- Zr2Se3Te, sheet: hybrid DFT (HSE06) ionisation energy 6.08 eV
- BiSbSe3 (space group Cm, #8): PBE+D3(BJ) formation energy -0.28 eV per atom
- TiCo (space group Pm-3m, #221): PET-OMat-S (machine-learned potential) (remark: not the ground state) formation energy -0.40 eV per atom [experiment: formation enthalpy = -82.6 kJ/mol (298 K, direct synthesis calorimetry)]
- fcc copper: PBE+D3 (remark: doubtful) G_VRH 65.20 GPa, VRH-averaged elastic modulus E 172.7 GPa, elastic stiffness c11 213.6 GPa, elastic stiffness c12 139.5 GPa, elastic stiffness c44 95.18 GPa, νH 0.325 [experiment: shear modulus = 45 GPa (291 K), Young's modulus = 120 GPa (fcc), C11 = 176.2 GPa (single crystal, extrapolated to 0 K), C12 = 121 GPa (fcc, single crystal, 298 K), C44 = 75 GPa (single crystal, 300 K), Poisson's ratio = 0.34 (polycrystal, 295 K)]
- MgZnSi2O6 (space group Cm, #8), +1% equibiaxial strain in (100): DFT-LDA calculated direct band gap 3.740 eV
- La3Al5CrO14 (space group C2, #5): PBE+U cell volume per atom 12.6 Å³/atom
- BaSrRu2O6 (space group Fm-3m): MACE-MPA-0 (machine-learned potential) formation energy -1.87 eV per atom
- monoclinic LiYO2, +2.4% equibiaxial strain in (001): GLLB-SC electron band mass 0.53 m0
- Ge4SSe3 (space group Pm, #6): HSE06@PBE calculated direct band gap 1.593 eV
- In2TeS (space group R-3m, #166): RPBE Fermi-level density of states 0.513 states/eV per atom, average band velocity magnitude at EF 7.699 10⁵ m/s
- WRe3O12 (space group Pmm2, #25), +0.8% strain applied along the [100] axis: rVV10 (remark: doubtful) electronic DOS in a window of about ±0.4 eV centered on the Fermi energy 0.345 states/eV per atom
- VSnPtSe6 (space group P3m1, #156): MACE-MPA-0 (machine-learned potential) (remark: doubtful: it includes the strain energy of another functional's geometry) formation energy -0.42 eV per atom
- RuCd2Al (space group Pm), on the lattice of NiCd2Al: DFT (PBEsol) avg. NN distance rNN 2.594 Å, average of the 10 shortest interatomic distances from the Ru site 2.708 Å
- Ce2SnSiO8 (space group I-4m2, #119): DFT (PBE) (remark: without LO-TO splitting) ω_max(Γ) 827 cm⁻¹
- PbMg2SeTe2 (space group Cm, #8): DFT (r2SCAN) average of the 4 shortest interatomic distances from the Mg site 2.753 Å
- HfNbO4 (space group I-4m2, #119): DFT (PBEsol) (remark: doubtful: it includes the strain energy of another functional's geometry) formation energy -2.97 eV per atom
- 2H-WSSe (space group P63mc), -2% biaxial strain in the (0001) plane: PBE+D3(BJ) (remark: without LO-TO splitting) ω_max(Γ) 424 cm⁻¹ [experiment: WSSe (Janus 2H-type monolayer, P3m1): highest zone-centre phonon = 420 cm⁻¹ (monolayer, 298 K, Raman)]
- WTiO4 (space group Cmmm): revPBE formation energy -2.38 eV per atom
- Lu2Ge2O5 (space group P-3m1, #164): DFT (r2SCAN) electron band mass 0.40 m0
- Sr2SnTiO6 (space group P4/mmm, #123): PET-MAD-S 1.6 (machine-learned potential) cell volume per atom 12.7 Å³/atom
- Sr6FeNi3O12 (space group R32, #155): PBE+U largest local spin magnetic moment μ_spin 4.230 μ_B
- Ge3Si (space group P-3m1, #164), +1% equibiaxial strain in (11-20): DFT-LDA strain-induced change in total energy 2.279 meV/atom, mean in-plane normal stress in the tension-positive convention 1.752 GPa
- BiSb5Te9, freestanding sheet, +2% uniaxial strain along the shortest lattice vector, other dimensions fixed: HSE06@PBE ionisation energy 5.31 eV
- InGaN2 (space group P-4m2): PET-MAD-S 1.6 (machine-learned potential) softest optical mode frequency at q = 0 (negative if unstable) 152.2 cm⁻¹